MgHfGeO5 (Cmc21) / MACE-MPA-0 (machine-learned potential) / atomic volume 12.3 Å³ per atom
Al2ZnW (I-4m2) / PBEsol / lowest zone-centre optic mode frequency (negative when imaginary) 136.6 cm-1
Rh9TiZr2 (P-3m1) / r2SCAN / lowest zone-centre optic mode frequency (negative when imaginary) 103.8 cm-1
Zn2CdMgS4 (Cm), +1.6% biaxial strain in the (001) plane / r²SCAN+SOC / E_strain 2.993 meV/atom / average in-plane normal stress (+ tensile, − compressive) 1.373 GPa
Ga2Al3P5 (R3m) / MACE-MPA-0 (machine-learned potential) / atomic volume 20.8 Å³ per atom
ZnAu2 (Cmc2_1) / r²SCAN-L / electronic density of states near the Fermi level (within about 0.2 eV) 0.284 states/eV per atom
Lu2BaO4 (Fd-3m), on the lattice of BaY2O4 / r²SCAN50 / calculated band gap 7.46 eV
Ag3Sb (Pmmn), +1.5% biaxial strain in the (010) plane / r2SCAN / electronic density of states near the Fermi level (within about 0.2 eV) 0.189 states/eV per atom / E_strain 2.729 meV/atom / average in-plane normal stress (+ tensile, − compressive) 1.541 GPa
AcCsSeTe (R3m), -2.4% uniaxial strain along [0001] / r2SCAN / E_strain 2.651 meV/atom / uniaxial stress (tension positive) -0.819 GPa
NiCuSrP2 (I-4m2) / rMS-RPBEl / electronic density of states near the Fermi level (within about 0.2 eV) 0.308 states/eV per atom
ZnAg2Se4 (I4_1/a), on the lattice of Ag2CdSe4 / HSE06 / calculated band gap 0.00 eV
SnMnCu2SSe3 (Cm) / MACE-MPA-0 (machine-learned potential) / E_form -0.37 eV per atom
KHS (P2_1/m) / r²SCAN+D3(BJ) / atomic volume 22.4 Å³ per atom
ZrLa2SrO6 (R3) / PBEsol / lattice parameter a 5.993 Å / unit-cell edge length c 15.13 Å / crystal density 5.848 g/cm³ / nearest-neighbor distance averaged over all atoms 2.195 Å
Ti3Ir (Cmcm) / r²SCAN+SOC / electronic density of states near the Fermi level (within about 0.2 eV) 0.789 states/eV per atom
PbHg2GeP4 (I-4) / PET-OMat-S (machine-learned potential) / E_form 0.13 eV per atom
Li2KSbSeS3 (Cm) / PBEsol / longitudinal wave speed cL in a polycrystal 3.793 km/s / shear sound speed (polycrystalline) 2.102 km/s / Debye temperature derived from elastic moduli 241.4 K
MgPbSnS3 (P3m1) / PET-OMat-S (machine-learned potential) / Hill shear modulus 28.65 GPa / E_Hill 73.77 GPa / elastic constant C11 85.90 GPa / elastic constant C12 36.41 GPa / elastic constant C13 45.05 GPa / elastic constant C33 99.23 GPa
WTa3C4 (Amm2) / LDA / atomic volume 13.3 Å³ per atom
In3BN2P2 (P-4m2), +0.75% biaxial strain in the (001) plane / PBEsol / calculated band gap 0.00 eV
IrTiSi2 (Pmn2_1) / HSE06 / electronic density of states near the Fermi level (within about 0.2 eV) 0.351 states/eV per atom
NaCsSe (P4_2/mmc) / HSE06 / atomic volume 40.9 Å³ per atom [measured: NaCsSe (P4/nmm): volume = 33.56 Å³/atom (diffraction)]
Tl2MgF4 (I4/mmm) / HSEsol / conduction-band effective mass 0.41 m0
Al3W3NbTa2Ti3 (Imm2) / SevenNet-0 (machine-learned potential) / B0 158 GPa